Computed values

Q: What does GW (G₀W₀@HSE06) give for tetragonal Rb₅AuO₂Se (P4/mmm)?
A: The calculated energy gap is 2.80 eV.

Q: What does HSE03 give for triclinic Cd₂Hg₂Te₃S (P1) (-2% axial strain in the [001] direction)?
A: The calculated energy gap is 0.54 eV.

Q: What does GW (G₀W₀@PBE) give for C14H10Br2 (P21/c) (at 1.5 GPa)?
A: The calculated energy gap is 5.52 eV.

Q: What does rVV10 give for HfNbSe4 (P-3m1)?
A: The calculated energy gap is 0.00 eV.

Q: What does TM give for tetragonal Ni₃PdPt₄Pb₄ (I4mm)?
A: The calculated energy gap is 0.00 eV.

Task: estimate the PBEsol+DMFT result for tetragonal Cr₂Co₅Ni (I4/mmm).
Answer: calculated energy gap 0.00 eV

Task: estimate the MN12-SX result for tetragonal AuGaS₂ (I-42d).
Answer: calculated energy gap 0.97 eV

Q: What does DFT-HSE06 give for cubic Sc₆MgZnO₂ (Fm-3m) (under biaxial strain of +1.6% in the (110) plane, other dimensions fixed)?
A: The calculated energy gap is 0.00 eV.

Task: estimate the DFT-HSE06 result for trigonal PbMgSnS₃ (P3m1).
Answer: calculated energy gap 0.49 eV

Q: What does DFT-PBEsol give for orthorhombic BaPb₂Te₂Se (Immm)?
A: The calculated energy gap is 1.13 eV.

Q: What does DFT-HSE06 give for orthorhombic MoAu₂ (Immm) (using the MoPd₂ cell parameters)?
A: The calculated energy gap is 0.00 eV.

Task: estimate the GW (G₀W₀@r2SCAN) result for C3H20Cl2N2O5Pt (P-1).
Answer: calculated energy gap 4.75 eV

Q: What does HSEsol give for orthorhombic TiSn₂ (Fddd) (using the MoSn₂ cell parameters)?
A: The calculated energy gap is 0.00 eV.

Q: What does rev-vdW-DF2 give for trigonal V₃S₂Se₄ (P3m1) (using the Mo₃S₂Se₄ cell parameters)?
A: The calculated energy gap is 0.00 eV.

Task: estimate the DFT-r2SCAN result for cubic La₂FeScSe₆ (Fm-3m) (at 2 GPa).
Answer: calculated energy gap 0.00 eV

Task: estimate the HSE12s result for trigonal VPt₂S₆ (P-3m1) (at 8 GPa).
Answer: calculated energy gap 0.00 eV

Task: estimate the DFT-HSE06 result for trigonal In₂Sb₄N₃P₃ (P3m1).
Answer: calculated energy gap 0.00 eV

Q: What does DFT-HSE06 give for fergusonite lutetium orthoniobate (C2/c)?
A: The calculated energy gap is 5.22 eV.

Task: estimate the r2SCAN-L result for Co2AgCuAl6 (P3m1) (at 12 GPa).
Answer: calculated energy gap 0.00 eV

Q: What does DFT-HSE06 give for tetragonal dihafnium silicide (I4/mcm) (+1.5% axial strain in the [100] direction)?
A: The calculated energy gap is 0.00 eV.

Q: What does HSEsol give for Pt4S (P-421c) (at 10 GPa)?
A: The calculated energy gap is 0.00 eV.

Q: What does DFT-HSE06 give for monoclinic CsHSe (P2₁/m)?
A: The calculated energy gap is 3.67 eV.

Task: estimate the SCAN+rVV10 result for K3Ag2AuAs2 (C2/m) (-1.2% biaxial strain in the (001) plane).
Answer: calculated energy gap 1.01 eV

Q: What does DFT-PBEsol give for orthorhombic NiPt₇Sn (Imm2)?
A: The calculated energy gap is 0.00 eV.

Task: estimate the DFT-r2SCAN result for hexagonal Na₃Ba₃As₂Bi (P-62m) (at 1.5 GPa).
Answer: calculated energy gap 1.18 eV

Task: estimate the DFT-HSE06 result for tetragonal Au₄SnSb (P4mm).
Answer: calculated energy gap 0.00 eV

Task: estimate the DFT-PBEsol result for monoclinic Ag₂InBi₂ (P2₁/m).
Answer: calculated energy gap 0.00 eV

Task: estimate the HSEsol result for orthorhombic stannous oxide (Pmn2₁) (+5.4% [001]/[010] shear strain).
Answer: calculated energy gap 1.97 eV
As measured, unstrained SnO (P4/nmm) has a band gap of 0.7 eV.

Task: estimate the DFT-r2SCAN result for tetragonal Zr₂CuAl (P4/mmm).
Answer: calculated energy gap 0.00 eV

Task: estimate the DFT-r2SCAN result for Cu2GeO3 (Imm2).
Answer: calculated energy gap 0.00 eV

Q: What does DFT-r2SCAN give for monoclinic HfPdNi₂Si₄ (Pm) (under uniaxial strain of +2.4% in the [001] direction, other dimensions fixed) (remark: doubtful: it relaxed to a cell whose proportions differ from the given one's by over 8%)?
A: The calculated energy gap is 0.00 eV.

Q: What does DFT-PBEsol give for cubic BaPtZn₃ (Pm-3m)?
A: The calculated energy gap is 0.00 eV.